First-principles data

In the lab, V3Sn (Pm-3n) shows a volume of 15.39 Å³/atom (diffraction). Calculations on A15 V3Sn (Pm-3n, No. 223) with PET-MAD-S 1.6 (machine-learned potential) yield a volume of 15 Å³/atom.
Calculations on MoVPt2S8 (P2, No. 3) with rev-vdW-DF2 yield a volume of 18 Å³/atom.
With DFT-r2SCAN, we obtain for AgCu2Al (P4/mmm, No. 123) a bulk modulus of 135 GPa.
Calculations on NaAs3O4I2 (Amm2) (at 2 GPa) with DFT-HSE06 yield a volume of 17 Å³/atom.
With SevenNet-l3i5 (machine-learned potential), we obtain for Hf4MgC2As (P-6m2, No. 187) (+0.8% uniaxial deformation along [0001]) a volume of 17 Å³/atom.
In the lab, PdTe (P63/mmc) shows a volume of 21.17 Å³/atom (diffraction). Calculations on kotulskite (PdTe) with DFT-r2SCAN yield a volume of 22 Å³/atom.
With DFT (LDA), we obtain for C2H5N3O3 (Cc) an electron effective mass of 2.16 m_e.
With DFT-HSE06, we obtain for SrFe2O6 (P63/mcm) (on the lattice of SrRu2O6) a largest spin moment on one atom of 3.211 μB.